1. wollastonite-1A (CaSiO₃): hybrid DFT (HSE06) calculated min. direct gap 6.82 eV
2. cubic PaRhBa₂O₆ (Fm-3m), temperature: 300: DFT (r2SCAN) maximum directional lattice thermal conductivity at 300 K from the Boltzmann transport equation with r2SCAN 6.69 W/m·K, smallest principal value of the lattice thermal conductivity tensor at 300 K from the Boltzmann transport equation with r²SCAN 6.69 W/m·K, max/min LTC anisotropy at 300 K (DFT-r2SCAN + BTE) 1.00, directionally averaged lattice thermal conductivity κl at 300 K for a monoisotopic composition (Peierls–Boltzmann equation, r2SCAN) 6.70 W/m·K, mean fractional phonon linewidth ⟨Γ/ω⟩ at T = 300 K from r²SCAN 1.8 %, mean free path above which phonons carry half of the heat at 300 K (Boltzmann transport, r²SCAN) 9.9 nm
3. cubic ScTl₃Cl₆ (Fm-3m): DFT (r2SCAN) net magnetic moment μ 0.00 μ_B/atom
4. cubic ThSb (Pm-3m): r2SCAN+rVV10 atomic volume 28.7 A^3/atom [experiment: ThSb (Fm-3m): volume = 31.52 Å³/atom (diffraction)]
5. monoclinic KBr₂ (C2/m): r2SCAN+rVV10 net magnetic moment μ 0.00 μ_B/atom
6. orthorhombic CuY (Cmcm): DFT (r2SCAN) atomic volume 21.5 A^3/atom
7. monoclinic SO₄Cl₂ (C2): vdW-DF3-opt2 atomic volume 18.7 A^3/atom
8. CsHICl (P4/mbm): DD-r2SCANH with spin-orbit coupling calculated band gap 5.84 eV
9. orthorhombic ZnPtSr (Pnma): r2SCAN+rVV10 enthalpy of formation -0.75 eV/atom
10. Sr4In2N (I41/amd): r2SCAN+rVV10 atomic volume 29.6 A^3/atom
11. orthorhombic AuCl (Cmme): r2SCAN+rVV10 atomic volume 24.4 A^3/atom
12. orthorhombic Pt₁₀Sr₂H (Cmmm): r2SCAN+rVV10 enthalpy of formation -0.50 eV/atom